formula  symmetry  system  method  remark  result  observed
Ca3In2Bi4  Pnnm  -  SevenNet-0 (machine-learned potential)  -  formation energy from the elements -0.57 eV per atom  -
MgCd3Cu2O6  P3m1  -  DFT-PBEsol  -  average volume per atom 13.4 Å³ per atom  -
CaMoO3  Cmcm  -  PET-OMat-S (machine-learned potential)  doubtful: it relaxed to a cell whose proportions differ from the given one's by over 8%  average volume per atom 12.2 Å³ per atom  CaMoO3 (Pnma): volume = 11.84 Å³/atom (diffraction)
Pb2ZrSnO6  P4mm  uniaxial strain ε = -3.6% along [001]  DFT-PBEsol  -  directionally averaged hole effective mass (harmonic mean) 0.661 m0; energy difference ΔE with respect to the unstrained lattice 12.68 meV per atom; applied uniaxial stress (σ > 0 for tension) -8.440 GPa  -
TiZrCrN3  P3m1  -  DFT-PBE  -  average volume per atom 10.1 Å³ per atom  -
Sc2GaAlO6  Cm  uniaxial strain ε = -3% along [010]  DFT (r2SCAN)  -  cell length a 11.88 Å; unit cell dimension b 2.964 Å; c 6.389 Å; mass density 4.357 g/cm3; average nearest-neighbor distance 1.909 Å; minimum first-shell coordination distance d_min of Sc 1.958 Å  -
alpha-diplatinum silicide  -  -  MACE-MPA-0 (machine-learned potential)  doubtful  formation energy from the elements -0.73 eV per atom  formation enthalpy = -213 kJ/mol, or -0.737 eV/atom (298 K)
Sn5SiGe6  P3m1  -3% (11-20) biaxial strain  DFT-PBEsol  -  half-trace of the in-plane stress tensor (compression negative) -3.477 GPa  -
Ta2Sn  P63/mmc  -  MACE-MPA-0 (machine-learned potential)  -  formation energy from the elements 0.13 eV per atom  -
CoCO3  R-3c  -  MACE-MPA-0 (machine-learned potential)  -  average volume per atom 9.8 Å³ per atom  volume = 9.37 Å³/atom (diffraction)
In2Al2GaP5  C2  -  DFT-PBEsol  -  average volume per atom 22.1 Å³ per atom  -
1T-vanadium ditelluride  -  -  hybrid DFT (HSE06)  -  magnetization M 0.52 Bohr magnetons per atom  -
MgCd2SnO4  Amm2  uniaxial strain ε = -2% along [010]  LAK  -  calculated minimum direct band gap 0.828 eV  -
Ta3VO8  P2/m  +1% (001) biaxial strain  DFT-PBE  -  cell length a 4.882 Å; unit cell dimension b 3.030 Å; c 9.590 Å; mass density 8.449 g/cm3; average nearest-neighbor distance 1.994 Å; minimum first-shell coordination distance d_min of Ta 1.908 Å  -
Cd2Mg2S3Te  Pmmm  -  SevenNet-l3i5 (machine-learned potential)  -  Voigt–Reuss–Hill shear modulus 26.37 GPa; E_Hill 69.65 GPa; Hill-averaged Poisson ratio 0.321; polycrystalline longitudinal elastic wave velocity vl 4.583 km/s; polycrystalline transverse sound velocity 2.355 km/s; elastic Debye temperature θD 281.5 K  -
Hf2ZrWSi4  Pmm2  -  RPBE  doubtful: it includes the strain energy of another functional's geometry  formation energy from the elements -0.28 eV per atom  -
ordered InTe0.5S0.5  Ima2  pressurized to 1 GPa  DFT (r2SCAN)  -  cell length a 6.804 Å; unit cell dimension b 8.225 Å; c 8.213 Å; mass density 5.626 g/cm3; average nearest-neighbor distance 2.801 Å; minimum first-shell coordination distance d_min of Te 2.816 Å  -
iron palladium (FePd)  Pm-3m  -  rev-vdW-DF2  not the ground state  electronic density of states near the Fermi level (within about 0.2 eV) 1.464 states/eV per atom; Fermi velocity averaged over the Fermi surface 2.739 10⁵ m/s; spin polarization near the Fermi level -86.04 %; elastic modulus C11 123.6 GPa; elastic modulus C12 191.8 GPa; elastic modulus C44 73.56 GPa  -
Zn2GaAl3O8  Cm  +1.6% (100) biaxial strain  SevenNet-0 (machine-learned potential)  -  average volume per atom 10.5 Å³ per atom  -
PbHgTe2  R-3m  -  vdW-DF-cx  -  electronic density of states near the Fermi level (within about 0.2 eV) 0.303 states/eV per atom; Fermi velocity averaged over the Fermi surface 6.052 10⁵ m/s; Voigt–Reuss–Hill shear modulus 14.78 GPa; E_Hill 40.35 GPa; elastic modulus C11 68.64 GPa; elastic modulus C12 40.38 GPa  -
Ca3F2Br4  I4/mmm  -  DFT-PBEsol  -  electron effective mass 0.55 m0  -
1T-SnSSe  -  biaxially strained by +1% in the (0001) plane, cell otherwise fixed  GW (G0W0 from PBE)  -  calculated E_gap 1.25 eV  SnSSe (alloy, P-3m1): band gap = 1.59 eV (nanostructure, diffuse reflectance)
In7AlN8  Pm  +0.5% biaxial strain in the (001) plane  DFT-PBE  -  average volume per atom 15.4 Å³ per atom  -
Te2MoO9  P-3m1  pressurized to 9 GPa  DFT-PBE  -  calculated E_gap 0.86 eV  -